Rb2PO3F in Pnma by HSE06 → calculated least direct gap 6.24 eV
Heusler AlMnFe2(210) slab by r2SCAN → surface energy 1.85 J/m2
Ru2Hg2O7 pyrochlore by r2SCAN → volume 12.2 Å³/atom [experiment: volume 12.06 Å³/atom (293 K, diffraction)]
MnRuAs in P-62m by r2SCAN → density 8.66 g/cm³, energy above competing phases -73 meV/atom, cohesive energy 4.52 eV/atom, states at Fermi level 0.20 per eV per atom
GaMgAgTe3 in Cc by r2SCAN → formation energy -0.56 eV/atom
CoB in Pnma, (211) surface, no spin by r2SCAN → surface energy 2.78 J/m2
Sn2Al2Co3 in Immm by r2SCAN → bulk modulus 142 GPa
half-Heusler CdLiAs in F-43m by r2SCAN → volume 20.6 Å³/atom
GaCo5Mn6 in Pmmm by r2SCAN → volume 11.9 Å³/atom
gamma-Mg2SiO4 by r²SCAN, at 300 K with vibrations → volume at 300 K with vibrations by r2SCAN 9.47 Å³ per atom [experiment: volume 9.36 Å³/atom (diffraction)]
Hf5Si3 in P63/mcm by r2SCAN → volume 18.3 Å³/atom
Fe2ReAl in P4/mmm by r2SCAN → density 10.49 g/cm³, energy above competing phases 69 meV/atom, cohesive energy 5.26 eV/atom, states at Fermi level 0.24 per eV per atom
FeBeTe2 in P-4m2 by r²SCAN+rVV10 → volume 24.8 Å³/atom
VCuK2S4 in Fddd by r2SCAN → formation energy -1.20 eV/atom
Te in I422 by diffusion Monte Carlo on cohesion (with LDA's fixed nodes) → cohesive energy by diffusion Monte Carlo 2.22 eV per atom [experiment: Te (P3121): cohesive energy 47.6 kcal/mol]
CaGe in Cmcm by the RPA on formation and cohesion (on r²SCAN's orbitals) → formation energy by the RPA -0.65 eV per atom, cohesive energy by the RPA 3.36 eV per atom
AlGaAg2S4 in I-4 by HSE06 → formation energy -0.77 eV/atom
PbCe2H2 in I4/mmm by r2SCAN → largest atomic moment 0.94 μB, magnetisation 0.00 T, size of the spin polarisation at Fermi level 0.00 %, lead of parallel spins over the best other order -8 meV per magnetic atom
BiInLi2 in Fm-3m by r²SCAN+rVV10 → magnetic moment 0.00 μB/atom
CoTl2F4(001) slab in I4/mmm by r2SCAN → surface energy 0.11 J/m2
AlZnAsS in R3m by r2SCAN → shear modulus 40 GPa, Young's modulus 102.2 GPa
FeYO3 in R-3c by r2SCAN → density 5.69 g/cm³, energy above competing phases 74 meV/atom, cohesive energy 6.20 eV/atom [experiment: FeYO3 (perovskite, Pnma): density 5.667 g/cm³ (from unit-cell volume)]
Y5Au2 in C2/c, (20-1) surface by r2SCAN → work function 3.30 eV
CuRbO2 in Cmcm by r²SCAN+U → bulk modulus 38 GPa
AlYO3 perovskite by HSE06 → calculated least direct gap 7.36 eV, calculated band gap with spin-orbit coupling 7.34 eV
Li2SnS3 in C2/c by r2SCAN → shear modulus 33 GPa, Young's modulus 80 GPa
CuMn2Ti3(PO4)6 in P1, (-111) surface by r2SCAN (remark: may be polar) → surface energy 1.30 J/m2
ZnGa2GeN4 in I-42m by r2SCAN → density 6.10 g/cm³, energy above competing phases 6 meV/atom, cohesive energy 4.26 eV/atom
Nb2Se3 in P21/m by PBEsol → volume 19.5 Å³/atom [experiment: volume 20.02 Å³/atom (diffraction)]
calcium ferrite-type Al2CaO4(110) slab by r²SCAN+rVV10 → surface energy 1.96 J/m2
Co2MnSn in Fm-3m by r2SCAN → bulk modulus 173 GPa
zircon-type VLuO4 by r2SCAN → density 6.30 g/cm³, energy above competing phases -196 meV/atom, cohesive energy 6.64 eV/atom [experiment: density 6.23 g/cm³ (zircon type)]